DFT results

Within DFT-PBEsol, a (0001) slab of ReRu3 (space group #194) (6.4 Å film) is found to have a computed E_gap of 0.00 eV.

A (11-20) slab of ordered CdSe0.5Te0.5 (space group #156) (4.5 Å film) was studied in revPBE, where its computed E_gap equals 2.35 eV.

Within PBEsol+D3(BJ), a (11-20) slab of AuZn (space group #194) (8.1 Å film) is found to have a computed E_gap of 0.00 eV. When bulk AuZn (CsCl type, Pm-3m) is measured, the band gap is 0 eV (a metal, no gap).

A (100) slab of CGeSi2 (space group #31) (10.1 Å film) was studied in DFT-PBEsol, where its computed E_gap equals 0.27 eV.

Within DFT-PBEsol, a (001) slab of AlCo (space group #12) (3.9 Å film) is found to have a computed E_gap of 0.00 eV. In experiments on bulk AlCo (Pm-3m), the band gap is 0 eV (metallic, no gap).

A sheet of As4S3Se3 (space group Cm) (1 layer) was studied in HSE06@PBE, where its computed E_gap equals 1.45 eV. As measured, bulk As4S3Se3 (amorphous) has an optical gap of 2.0 eV.

Within PBE0@PBE, a two-dimensional structure of BiBr6Sb (space group #146) (1 layer) is found to have a computed E_gap of 4.01 eV.

Within HSEsol, a two-dimensional structure of HfS6Sn2 is found to have a computed E_gap of 1.85 eV.

Within DFT-PBE, a (100) slab of AuNaO2 (space group #12) (11.9 Å film) is found to have a computed E_gap of 0.91 eV.

The (110) surface of Ni2Au3Al3 (space group P4mm) (11.5 Å film) was studied in DFT-PBEsol, where its computed E_gap equals 0.00 eV.

CsHO4Se (space group #14) was studied in DFT-PBEsol, where its computed E_gap equals 3.86 eV.

Within PBE+D3(BJ), a two-dimensional structure of MoSSe (space group #186) (3 layers) is found to have a computed E_gap of 0.23 eV. Experiment gives MoSSe (P3m1) a band gap of 1.96 eV (film, 1 layer, 13 K, scanning tunnelling spectroscopy).

Within GW (G0W0 from PBE), In5AlP6 (space group Pmm2) is found to have a computed E_gap of 1.42 eV.

The (100) surface of PdPtSi2 (space group Pmn21) (3.6 Å film) was studied in DFT-r2SCAN, where its computed E_gap equals 0.00 eV.

Within r2SCAN+D4, a (11-20) slab of ordered InP0.5As0.5 (space group #160) (4.2 Å film) is found to have a computed E_gap of 1.92 eV.

As2Se3 (space group C2/m) was studied in HSE06+D3(BJ), where its computed E_gap equals 0.92 eV. As measured, As2Se3 (amorphous) has an optical gap of 1.8 eV (bulk glass).

Within DFT (LDA), a (110)-oriented film of PbSnTe2 (about 10 Å thick ({100} on the underlying cubic axes), with Zn for the outermost Sn) is found to have a computed E_gap of 0.00 eV.

Within rev-vdW-DF2, a two-dimensional structure of Mo2S3Se3W (space group #8) (1 layer) is found to have a computed E_gap of 1.69 eV.

The (11-20) surface of MnZnO2 (space group P-6m2) (7.1 Å film) was studied in WC (remark: not the ground state), where its computed E_gap equals 0.00 eV.

AlSb (space group #119) was studied in PW91, where its computed E_gap equals 0.00 eV. In the lab, AlSb (F-43m) shows a band gap of 1.63 eV (300 K, bulk).

A (11-20) slab of Cd3SeTe2 (space group #156) (8.9 Å film) was studied in DFT-HSE06, where its computed E_gap equals 2.27 eV.

Cd2Se2Te3Zn3 (space group #160) was studied in DFT-PBE, where its computed E_gap equals 0.19 eV.

A two-dimensional structure of IPPt (space group #156) (2 layers) was studied in PBE+D3(BJ), where its computed E_gap equals 0.00 eV.

Al2As7Ga6P (space group #8) was studied in HSE06@PBE, where its computed E_gap equals 1.33 eV.